First-principles data

According to PBE0@PBE, a two-dimensional (2D) nanosheet of ordered BiSbSe1.5S1.5 [No. 8] (2 layers) (remark: doubtful) has an E_vac − E_CBM of 4.91 eV.
According to DFT-PBEsol, InAl4As3Sb2 [Cm] has a theoretical energy gap of 0.39 eV.
At the r2SCAN+D4 level, ordered Al0.5In0.5GaZnO4 [No. 12] shows a ΔE_f of -2.18 eV atom⁻¹.
Experimentally, Fe (Im-3m) has an ordered moment of 2.2 μB (bcc, for Fe, 0 K, neutron diffraction). According to WC, ferrite (Fe) has a density of states N(E) averaged over approximately E_F ± 0.2 eV of 0.968 states/eV per atom, an avg. Fermi velocity v_F of 4.039 10⁵ m/s, a spin polarisation in the vicinity of the Fermi level of 46.51 % and a largest on-site spin moment of 2.180 Bohr magnetons.
According to DFT-PBEsol, InMo [No. 221] has a mean atomic volume of 17.3 Å3/atom.
According to PET-MAD-S 1.6 (machine-learned potential), ordered In2.5Al0.5N2As [No. 8] has a bulk elastic modulus of 101 GPa.
At the DFT-r2SCAN level, C substituting for N (next to 3 Ta and 3 Ti) in TiTaNb2N4 [No. 156] (under +1.5% of biaxial strain in the (0001) plane, 6.25% C) shows a density of states N(E) averaged over approximately E_F ± 0.4 eV of 0.302 states/eV per atom.
At the DFT-r2SCAN level, BaSrRuSnO6 [No. 82] shows a largest on-site spin moment of 1.155 Bohr magnetons.
According to DFT-HSE06, C substituting for N (site 2 of 6) in GaAl5N6 [No. 8] (1 in 18) (remark: doubtful) has a theoretical HOMO-LUMO gap of 1.433 eV.
Experimentally, Ba2LaCu2TaO8 (P4/mmm) has a = 3.967, c = 12.052 Å (diffraction). At the DFT-r2SCAN level, Ba2LaCu2TaO8 [No. 123] shows a lattice parameter along the a axis of 3.973 Å and a c-axis lattice parameter of 12.06 Å.
At the HSE06@PBE level, the (100) surface of Pb2SSe [Pmmn] (8.6 Å film) shows an E_vac − E_CBM of 3.27 eV.
According to DFT-PBEsol, the (11-20) face of ordered PbTe0.5S0.5 [No. 166] (8.7 Å film) has a γ_surf of 0.33 J m⁻².
According to DFT-PBEsol, a (110) film of GaBi (about 13 Å thick, with Sb for the outermost Bi) has an average nearest-neighbor distance ⟨d_NN⟩ of 2.699 Å, a vertical height h between the lowest and highest atoms of 11.56 Å and a distance from a substituent to the closest unsubstituted atom of the slab of 2.663 Å.
According to RPBE, Ga substituting for Si (site 1 of 4) in TiNbSi4 [No. 51] (12.5% Ga) (remark: doubtful: the average over energy may be far from the value at the Fermi level itself, and can even change the other way) has a density of states N(E) averaged over approximately E_F ± 0.4 eV of 0.315 states/eV per atom.
As measured, GaSe (P63mc) has a hole mass of 1.17 m_e (film, 3 layers, in the basal plane, room-temperature ARPES). According to r2SCAN+D4, δ-GaSe has a reciprocal of the direction-averaged inverse hole effective mass of 0.266 m_e.
At the PBE+D3(BJ) level, a two-dimensional (2D) nanosheet of NbSe2Br2 [No. 2] (1 layer) shows an E_vac − E_VBM of 5.21 eV.
According to DFT-PBEsol, a neutral Al vacancy in W2AlN [P63/mmc] (32-atom cell, from the pure elements) has a ΔE_f of 1.89 eV.
According to HSEsol, a two-dimensional (2D) nanosheet of MoSeTe [No. 186] (1 layer) has a theoretical E_g (direct) of 1.943 eV.
According to revPBE+D3(BJ), ordered Ga0.5Al0.5As [No. 8] (remark: doubtful: it includes the strain energy of another functional's geometry) has a ΔE_f of -0.32 eV atom⁻¹.
According to DFT (LDA), Mg substituting for Sc in ScZnAlO4 [No. 160] (1 in 4) (remark: doubtful) has a cell spin magnetic moment of 0.353 Bohr magnetons and a largest on-site spin moment of 0.024 Bohr magnetons.
According to DFT-PBEsol, Bi substituting for Pt (site 2 of 2) in PdPtS2 [Pmm2] (1 in 8) has a lattice parameter along the a axis of 3.521 Å, a lattice constant b of 6.138 Å, a c-axis lattice parameter of 7.010 Å, an average bond length at the dopant site (4 nearest neighbors) of 2.666 Å and a per-atom volume change ΔV/V_0 of 3.248 %.
According to PET-OMAD-S (machine-learned potential), Ag5Cl3IBr [Imm2] has a Debye temperature from elastic constants of 140.9 K.
At the DFT (LDA) level, zinc-blende SnC shows a mean atomic volume of 15.6 Å3/atom.
Experiment gives TiO2 (rutile, P42/mnm) a mean surface energy of 2.2 J/m² (surface enthalpy). At the Buckingham (force field) level, the (001) face of TiO2 [No. 62] (4.5 Å film) shows a γ_surf of 0.74 J m⁻².
At the DFT-r2SCAN level, the (100) face of Ca2CuO2Cl2 [No. 139] (5.7 Å film) shows a work function φ of 4.71 eV.
In the lab, PtS2 (1T layered, P-3m1) shows a band gap of 1.03 eV (few layers, film, 3.8 nm, 77 K, STS). According to DFT-HSE06, a two-dimensional (2D) nanosheet of PtS2 [No. 164] (2 layers) has a theoretical energy gap of 1.37 eV.
According to DFT-PBEsol, a slab model of the (111) surface of Au (about 13 Å thick, with Ti for the outermost Au) has a work function φ of 3.81 eV.
At the DFT-r2SCAN level, the (100) surface of TiVO4 [Cmmm] (9.7 Å film) shows a magnetic moment per atom of 0.17 μB per atom.
According to DFT-PBE, a two-dimensional (2D) nanosheet of PtPdS4 [No. 10] (1 layer) has a theoretical E_g (direct) of 1.258 eV.
At the DFT-PBE level, antiperovskite Mn3AlN shows a density of states N(E) averaged over approximately E_F ± 0.4 eV of 0.727 states/eV per atom, a spin polarisation in the vicinity of the Fermi level of -21.53 % and a largest on-site spin moment of 0.880 Bohr magnetons.
At the DFT-PBEsol level, Ga substituting for Au in Pt2AuAg [No. 10] (12.5% Ga) shows a lattice parameter along the a axis of 4.845 Å, a lattice constant b of 2.788 Å, a c-axis lattice parameter of 4.925 Å, an average bond length at the dopant site (12 nearest neighbors) of 2.776 Å and a per-atom volume change ΔV/V_0 of -0.506 %.
According to DFT (LDA), Cd substituting for Al (site 2 of 5) in GaAl5N5P [No. 156] (1 in 15) has a lattice parameter along the a axis of 3.198 Å, a c-axis lattice parameter of 16.01 Å, an average bond length at the dopant site (4 nearest neighbors) of 2.194 Å and a per-atom volume change ΔV/V_0 of 2.217 %.